Computed values

[HSE06] Pb3ZrSn2O9 (Cmmm): calculated direct gap Eg,dir = 3.786 eV
[GW (G₀W₀@PBE)] 1T-HfSe2 (P-3m1): calculated direct gap Eg,dir = 2.378 eV [measured: smallest direct gap = 2.02 eV (1T, reflectivity)]
[HSE06] HfSiC2 (P3m1): calculated direct gap Eg,dir = 1.647 eV
[SCAN] Li6HgO4 (P42/nmc): calculated direct gap Eg,dir = 2.192 eV
[r²SCAN] In3GaSe4 (I-42m), uniaxial strain ∥ [001]: -1.5% (remark: doubtful: the gap is so narrow that the bands may be crossed or inverted): calculated direct gap Eg,dir = 0.143 eV
[HSEsol] GeSb2Se4, two-dimensional (2D) nanosheet: calculated direct gap Eg,dir = 0.599 eV
[PBE] SnSiO4 (Cmmm), under 8 GPa pressure: calculated direct gap Eg,dir = 2.237 eV
[PBEsol] Hf2ZrTiO8 (C222), +4.5% biaxial strain in the (001) plane: calculated direct gap Eg,dir = 2.968 eV
[HSE06@PBE] HgMg4Te5 (I-4): calculated direct gap Eg,dir = 2.421 eV
[LDA] KNO3 phase IV, (001) biaxial strain, ε = +2%: calculated direct gap Eg,dir = 2.858 eV
[GFN1-xTB (tight binding)] 4H-SiC (P63mc), +2.4% biaxial strain in the (0001) plane: calculated direct gap Eg,dir = 3.138 eV [measured: unstrained SiC (3C, F-43m): smallest direct gap = 6.0 eV (298 K)]
[HSE06@PBE] GeSiO4 (Cmmm), +1% uniaxial strain along [100]: calculated direct gap Eg,dir = 4.991 eV
[PBE+U] LaTiNO2 (Pmma), constrained to the LaZrNO2 lattice: calculated direct gap Eg,dir = 1.246 eV
[HSE06@PBE] SnSSe, two-dimensional (2D) nanosheet (remark: doubtful: the step to a band edge, which was taken from another method's bands, may not hold here): calculated direct gap Eg,dir = 0.792 eV
[rev-vdW-DF2] MgGe2SnS5 (P3m1): calculated direct gap Eg,dir = 0.535 eV
[GW (G₀W₀@PBEsol)] rutile (TiO2), (001) biaxial strain, ε = +1.2%: calculated direct gap Eg,dir = 3.317 eV [measured: unstrained TiO2 (rutile, P42/mnm): smallest direct gap = 3.2 eV]
[r²SCAN+D3(BJ)] BiSbSeTe2 (C2/m), +1.6% biaxial strain in the (100) plane, other dimensions held: calculated direct gap Eg,dir = 0.271 eV
[B3PW91] InAs, (111) biaxial strain, ε = +1.2% (remark: doubtful: the step to a band edge, which was taken from another method's bands, may not hold here): calculated direct gap Eg,dir = 0.428 eV [measured: unstrained InAs (zinc blende, F-43m): band gap = 0.42 eV]
[r²SCAN] In2GaN3 (P3m1): calculated direct gap Eg,dir = 0.184 eV
[PBE0] SnSi2O6 (C222), constrained to the GeSi2O6 lattice: calculated direct gap Eg,dir = 5.971 eV
[HSE06@PBE] Cd2ZnS2Se (P3m1), +2.25% shear, axes [0001] and [1-100]: calculated direct gap Eg,dir = 1.429 eV
[HSE06] Ba2TiO4 (I4/mmm), on the lattice of Ba2HfO4: calculated direct gap Eg,dir = 3.283 eV
[optB88-vdW] InGaN2 (Pmc21), uniaxial strain ∥ [001]: -1.5%: calculated direct gap Eg,dir = 0.469 eV [measured: In0.5Ga0.5N (alloy, wurtzite, P63mc): band gap = 1.75 eV (film, 295 K, optical absorption)]
[PBEsol+D3(BJ)] Se (P3121) (remark: doubtful: the gap is so narrow that the bands may be crossed or inverted): calculated direct gap Eg,dir = 0.146 eV [measured: smallest direct gap = 1.95 eV (at an unstated temperature)]